compound  symmetry  system  method  remark  result  experiment
MnP-type nickel monosilicide (100)  -  d_slab = 7.6 Å  DFT (PBEsol)  -  electronic density of states near the Fermi level (within about 0.2 eV) 0.568 states/eV per atom  -
trigonal In1 N3 Sc1 Y1 (11-20)  #156  d_slab = 5.0 Å  DFT (PBEsol)  -  CBM depth below vacuum 3.16 eV  -
monoclinic As4 Ba3 Cd2 (010)  #12  d_slab = 7.0 Å  DFT (PBE)  -  average nearest-neighbor distance ⟨dNN⟩ 2.809 Å; geometric slab thickness excluding atomic radii 5.081 Å; closest atom–atom distance 2.351 Å  -
orthorhombic Mo2 Se3 Te1  #26  free-standing 2D crystal, 2 ML  DFT (PBE)  doubtful  valence band maximum below the vacuum level 4.54 eV  -
monoclinic In6 S1 Se3 Te2  #8  free-standing 2D crystal, 1L  PBE+D3(BJ)  doubtful  CBM depth below vacuum 4.12 eV  -
Co  Fm-3m  (110) surface, 11.2 Å film  PET-OMat-S (machine-learned potential)  -  surface energy γ 2.50 J/m²  Co (Fm-3m): mean surface energy = 2.282 J/m² (high temperature, near melting point)
TlGaSSe  -  sheet  DFT (PBE)  -  calculated maximum gap around the Fermi energy 0.415 eV; calculated HOMO-LUMO energy gap ΔEHL 0.415 eV  -
monoclinic Mo3 Ta1 W1 (010)  #8  d_slab = 8.9 Å  DFT (PBEsol)  -  average nearest-neighbor distance ⟨dNN⟩ 2.655 Å; geometric slab thickness excluding atomic radii 6.710 Å; closest atom–atom distance 2.628 Å  -
zinc-blende gallium monoarsenide  -  -  DFT (PBEsol)  -  Hill shear modulus 42.91 GPa; Hill-averaged Young's modulus 106.7 GPa; elastic stiffness c11 108.9 GPa; elastic stiffness c12 49.36 GPa; elastic stiffness c44 54.83 GPa; νH 0.243  shear modulus = 47 GPa (polycrystal, 298 K), Young's modulus = 120 GPa (zincblende), C11 = 122.1 GPa (zincblende), C12 = 53.8 GPa (zincblende, 300 K, recommended value), C44 = 59.5 GPa (zinc blende, single crystal, 300 K), Poisson's ratio = 0.244 (isotropic average of measured elastic constants)
WSeTe  -  sheet  HSEsol  doubtful  CBM depth below vacuum 3.02 eV  -
orthorhombic Si4 Ti1 Zr1 (010)  #59  d_slab = 3.6 Å  DFT-LDA  -  electronic density of states near the Fermi level (within about 0.2 eV) 0.449 states/eV per atom  -
monoclinic Ge2 Si1 (100)  #12  17.8-Å-thick slab passivated with hydrogen  DFT (PBEsol)  -  surface energy referenced to the bulk and molecular H2 0.289 J/m²  -
rhombohedral Ge1 Si9  #160  P replacing Si (PSi) (site 9 of 9), 1-in-36 replacement  r2SCAN meta-GGA  -  calculated maximum gap around the Fermi energy 0.400 eV; calculated HOMO-LUMO energy gap ΔEHL 0.000 eV  -
HfTaB2  P4/mmm  (110) surface, 4.7 Å film  DFT (PBEsol)  -  electronic density of states near the Fermi level (within about 0.2 eV) 0.546 states/eV per atom  -
tetragonal Ca1 Li1 Sb1  #129  neutral vacancy on the Li sublattice (VLi), +1% biaxial strain in the (001) plane of the ordered structure, 24-atom supercell  DFT (PBE)  -  calculated maximum gap around the Fermi energy 0.809 eV; calculated HOMO-LUMO energy gap ΔEHL 0.000 eV  -
WMoSe3Te  P3m1  -  optB88-vdW  -  mean atomic volume 22.8 Å3/atom  -
tetragonal Fe2 Pd1 Pt1  #123  -  PET-OMat-S (machine-learned potential)  -  formation enthalpy -0.15 eV atom⁻¹  -
monoclinic Mo4 Nb2 Ti1  #8  Sn replacing Nb (SnNb) (14-fold site), 1-in-8 replacement  DFT (PBE)  -  electronic density of states near the Fermi level (within about 0.4 eV) 0.781 states/eV per atom  -
ilmenite-type ZnSnO3  R-3  (0001) surface, 9.5 Å film  DFT (PBEsol)  -  valence band maximum below the vacuum level 7.05 eV  -
GeSn2N4  P21/m  (010) surface, 6.6 Å film  r2SCAN meta-GGA  -  CBM depth below vacuum 5.37 eV  -
monoclinic Cl2 P2 Ti1 Zr1  #6  free-standing 2D crystal, 2 ML  rVV10  doubtful  CBM depth below vacuum 5.22 eV  -
Mo1 Si6 W2  -  thin (100)-oriented layer, t_film ≈ 12 Å, surface ∥ parent {112}_tet  DFT (PBEsol)  -  electronic density of states near the Fermi level (within about 0.2 eV) 0.337 states/eV per atom  -
monoclinic silver aluminum ditelluride  #6  -  DFT (PBE)  -  electronic density of states near the Fermi level (within about 0.4 eV) 0.465 states/eV per atom  -
alpha-tin(II) oxide  #129  free-standing 2D crystal, 1L  PBE+D3  -  valence band maximum below the vacuum level 5.20 eV  SnO (P4/nmm): ionisation energy = 4.65 eV (film, p-type, measured in air, photoelectron spectroscopy in air)